Computed values

We ran HSE06@PBE on Zr2CaBaO6 in P4/mmm, No. 123 (in the SrCaZr2O6 lattice) and found that its calculated bandgap energy is 5.12 eV.
We ran PBEsol on Al4PN2Sb in Pmm2, No. 25 and found that its heat of formation is -0.55 eV atom⁻¹.
We ran GFN1-xTB (tight binding) on Nb in Im-3m, No. 229 (pressure: 12 GPa) and found that its volume per atom is 17.5 A^3/atom. Experiment gives Nb (Im-3m) at ambient pressure a volume of 18.07 Å³/atom (diffraction).
When InZnSiN3 in Cc (+1.2% biaxial strain in the (001) plane) is calculated with GLLB-SC, the calculated E_g (direct) is 3.024 eV.
We ran MACE-MPA-0 (machine-learned potential) on RuZrPb2O6 in R3m, No. 160 (pressure: 8 GPa) and found that its H − H(Fm-3m) is 0.00 meV/atom.
We ran PBEsol on AlGaIn2Sb4 in Pm, No. 6 (biaxially strained by -0.8% in the (100) plane) and found that its a is 6.358 Å, its lattice constant b is 4.441 Å, its cell parameter along the c axis is 8.892 Å, its mass per unit volume is 5.379 g/cm³, its average nearest-neighbour interatomic distance is 2.687 Å and its shortest bond length from Sb to its first coordination sphere is 2.638 Å.
When PtSn3S8 in R-3m, No. 166 is calculated with PBE, the conduction-band effective mass is 0.53 m_e.
When β-GaInO3 (biaxially strained by +0.8% in the (001) plane) is calculated with PBEsol, the a is 13.10 Å, the lattice constant b is 3.259 Å, the cell parameter along the c axis is 5.990 Å, the mass per unit volume is 6.172 g/cm³, the average nearest-neighbour interatomic distance is 1.906 Å and the shortest bond length from In to its first coordination sphere is 2.112 Å.
We ran PBEsol on MnFe in P4/mmm, No. 123 (remark: doubtful) and found that its mean density of states in a window of roughly ±0.2 eV centred on E_F is 1.452 states/eV per atom and its average electron speed at the Fermi level is 3.259 10⁵ m/s.
We ran PBE on Zr2LaKO6 in Pmm2, No. 25 (pressure: 4 GPa) and found that its volume per atom is 14.1 A^3/atom.
We ran PBEsol on fluorite MgF2 (under uniaxial strain of -3% in the [110] direction) and found that its frequency of the lowest Γ-point optical mode (negative values denote imaginary frequencies) is 206.2 1/cm.
We ran r2SCAN+D3(BJ)-ATM on W3S5Se in Cm, No. 8 (biaxially strained by +3% in the (001) plane) and found that its volume per atom is 19.5 A^3/atom.
We ran PBEsol on Sr5As3H in P63/mcm and found that its heat of formation is -1.08 eV atom⁻¹.
We ran PBEsol on Ti2SrBaO6 in P4/mmm, No. 123 and found that its a is 5.576 Å, its cell parameter along the c axis is 3.937 Å, its mass per unit volume is 5.653 g/cm³, its average nearest-neighbour interatomic distance is 2.131 Å, its shortest bond length from Ba to its first coordination sphere is 2.788 Å and its longest Ba–neighbour distance in the first coordination sphere is 2.808 Å.
We ran HSEsol on PbCaZr2O6 in Cmmm and found that its calculated E_g (direct) is 4.093 eV.
We ran PET-OMat-S (machine-learned potential) on Sn2Mn4CN in P-3m1, No. 164 (remark: without LO-TO splitting) and found that its highest optical phonon frequency at Γ is 563 1/cm.